First-principles data

At the PBE level, Pb2FeTaO6 (P4/mmm) shows a DOS near EF (about ±0.2 eV) of 0.229 states/eV per atom, a spin polarization near the Fermi level of -53.21 % and a maximum site-projected spin moment of 3.652 μB. Measurements on Pb2FeTaO6 (alloy, R3m) find an ordered moment of 3.08 μB (for Fe, 10 K, neutron powder diffraction).
At the PBEsol level, Ba2YInSe5 (Cmc21) ((001) plane strained biaxially by +3%) shows a calculated E_gap of 0.96 eV. Measurements on unstrained Ba2YInSe5 (Cmc21) find a band gap of 2.31 eV (powder, diffuse reflectance).
At the Tersoff (force field) level, SiGe (P3m1) shows a bulk modulus K of 86 GPa.
According to HSE06, a sheet of CrCl3 (+1.5% biaxial strain in its plane) has a calculated E_gap of 3.82 eV.
According to PBE, wurtzite InP (P63mc) has a bulk modulus K of 59 GPa. Experiment gives InP (F-43m) a bulk modulus of 72.5 GPa.
According to PBE, ordered In0.5GaAl0.5O3 (Cm) ((001) biaxial strain, ε∥ = +1.6%, ε⊥ = 0) has an energy relative to the unstrained structure of 4.890 meV/atom and a direction-averaged in-plane stress σip (positive for tension) of 4.492 GPa.
According to r²SCAN+rVV10, SnZnO2 (P4mm) has a calculated minimum direct band gap of 1.999 eV.
At the r2SCAN level, tetragonal HfO2 ((001) plane strained biaxially by +4.5%) shows an average electron effective mass of 0.72 m₀.
According to Stillinger-Weber (force field), a nanosheet of MoSe2 (biaxially strained in plane by -2%) (remark: without LO-TO splitting) has a highest phonon wavenumber at q = 0 (without LO–TO splitting) of 402 cm⁻¹.
According to PBEsol, CuZrWO6 (P42nm) ((110) plane strained biaxially by +1%) (remark: doubtful) has a net spin moment of 0.11 μ_B/atom.
At the PBE level, ordered Cs0.5Rb0.5CuHfN2 (I-42m) ((001) plane strained biaxially by +0.5%) shows a unit cell dimension a of 5.380 angstrom, a unit cell dimension c of 13.53 angstrom, a crystallographic density Dx of 6.434 g/cc, an average nearest-neighbor distance of 2.298 angstrom, a minimum first-shell distance around Cu of 2.094 angstrom and a maximum first-shell bond length around copper of 2.171 angstrom.
At the PBEsol level, Ti3VO8 (Cmmm) ((100) plane strained biaxially by +1.2%) shows a maximum first-shell bond length around titanium of 2.012 angstrom and a strain perpendicular to the (100) plane of -0.435 %.